First-principles data

## tetragonal BaWO₄
HSE06 results
computed VBM–CBM gap: 6.41 eV

## rock salt RbBr (Fm3̄m, no. 225), geometry: r2SCAN-rVV10
LC-ωPBE results
computed smallest valence-to-conduction band separation at the same k-point: 10.63 eV
expt.: band gap = 7.2 eV

## half-Heusler TiCoSb (F4̄3m, no. 216)
rVV10 results
bulk modulus B_0: 138 GPa

## Ta₂AlC MAX phase (P6₃/mmc, no. 194)
SCAN results
a: 3.062 Å
cell parameter along the c axis: 13.857 Å
expt.: a = 3.07, c = 13.8 Å (MAX phase)

## α-WCl₆
r2SCAN results
a: 6.255 Å
cell parameter along the c axis: 17.117 Å
expt.: a = 6.1, c = 16.71 Å (α)

## zinc-blende InP (F-43m)
PBE0 results
isotropic shear modulus: 36.2 GPa
Young's modulus (isotropic average): 92.6 GPa
isotropic Poisson's ratio: 0.281
C11: 102 GPa
C12: 54.7 GPa
C13: 54.7 GPa
expt.: shear modulus = 34.3 GPa (isotropic average of measured elastic constants), Young's modulus = 95 GPa (polycrystal), Poisson's ratio = 0.292 (isotropic average of measured elastic constants), C11 = 101.1 GPa (zincblende, 300 K), C12 = 57.6 GPa (single crystal, 298 K)

## spinel CdCr2Se4 (Fd-3m)
PBE results
a: 10.858 Å
expt.: a = 10.75 Å (spinel, 298 K)

## Pb₅Ge₃O₁₁ (P3, no. 143)
AM05 results
computed smallest valence-to-conduction band separation at the same k-point: 2.64 eV
expt.: band gap = 3.2 eV (single crystal, approximate)

## Ba2CoWO6 (Fm-3m)
HSE06, corrected for spin-orbit coupling results
enthalpy of formation: -2.51 eV atom⁻¹

## A15 Cr₃Ga
RPBE results
enthalpy of formation: -0.01 eV atom⁻¹
expt.: formation enthalpy = -47.1 kJ/mol (give or take 0.019, by high-temperature direct synthesis calorimetry)

## Th2Se5 (Pbcn)
r2SCAN, corrected for spin-orbit coupling results
enthalpy of formation: -1.77 eV atom⁻¹

## skutterudite IrSb₃, r²SCAN-relaxed geometry
B3LYP results
computed smallest valence-to-conduction band separation at the same k-point: 0.87 eV

## B2 ScIr (Pm3̄m, no. 221)
r2SCAN results
magnetization M: 0.00 Bohr magnetons per atom

## NaYTe₄O₁₀ (P4₂/nbc, no. 133)
r2SCAN0 results
computed VBM–CBM gap: 5.68 eV

## cesium hafnium fluoride (Cs₂HfF₆) (P3̄m1, no. 164)
PBE0 results
computed VBM–CBM gap: 10.15 eV

## Na2SrGeS4 (R3c)
revPBE+D3 results
computed smallest valence-to-conduction band separation at the same k-point: 2.74 eV
expt.: optical gap = 3.8 eV (at an unstated temperature, from the absorption edge)